formula; space group; experimental value; functional; remark; maximum zone-center phonon frequency (no LO-TO splitting) [cm⁻¹]
W2CrLiO8; C2/c, monoclinic; -; r²SCAN+U; without LO-TO splitting; 920
ordered Mg0.75Cd0.25O; Pmmm, orthorhombic; -; DFT (r2SCAN); without LO-TO splitting; 590
tetragonal Ta; P-421m, tetragonal; -; DFT (r2SCAN); without LO-TO splitting; 234
Ruddlesden–Popper TiLaKO4; -; -; DFT (r2SCAN); without LO-TO splitting; 880
BaDyFe4O7; P1; -; r²SCAN+U; without LO-TO splitting; 630
FeCoCuF6; P42nm, tetragonal; -; r²SCAN+U; without LO-TO splitting; 503
CdBeS2; I-42d; -; DFT (r2SCAN); without LO-TO splitting; 527
Ga2MgSc2; P4/mbm, tetragonal; -; DFT (r2SCAN); without LO-TO splitting; 264
half-Heusler NiZrGe; -; -; DFT (r2SCAN); without LO-TO splitting; 249
NiCoSi; Pnma, orthorhombic; -; DFT (r2SCAN); without LO-TO splitting; 413
Ca3ScRhO6; R-3c; -; DFT (r2SCAN); without LO-TO splitting; 651
Cs3Sb2I9; P63/mmc; Cs3Sb2I9 (layered polymorph, P-3m1): highest zone-centre phonon 166.3 cm⁻¹ (powder, 300 K, Raman spectroscopy); r²SCAN+rVV10; without LO-TO splitting; 173
CaPdPt2O6; Cmmm; -; DFT (r2SCAN); without LO-TO splitting; 673
Ga2PbO4; Ama2, orthorhombic; -; DFT (r2SCAN); without LO-TO splitting; 783
MnH2S2O8; P21/c, monoclinic; -; r²SCAN+U; without LO-TO splitting; 3320
Hg2PO3F; Ibam, orthorhombic; -; DFT (r2SCAN); without LO-TO splitting; 1129
CuCaGe2O6; C2/c, monoclinic; -; DFT (r2SCAN); without LO-TO splitting; 841
Ag2GeSe2S; Cmc21, orthorhombic; -; r²SCAN+rVV10; without LO-TO splitting; 340
IrPdF6; R-3, rhombohedral; -; DFT (r2SCAN); without LO-TO splitting; 578
6H-AlCaSi; P63/mmc, hexagonal; -; DFT (r2SCAN); without LO-TO splitting; 457
Zn2Cu2Ba3As4; P-3m1, trigonal; -; r²SCAN+rVV10; without LO-TO splitting; 200
LuV6Sn6; P6/mmm; -; DFT (r2SCAN); "has imaginary modes; without LO-TO splitting"; 319
VP2O7; Fdd2, orthorhombic; -; r²SCAN+U; without LO-TO splitting; 1356
AlGeS; R-3m, rhombohedral; -; r²SCAN+rVV10; without LO-TO splitting; 439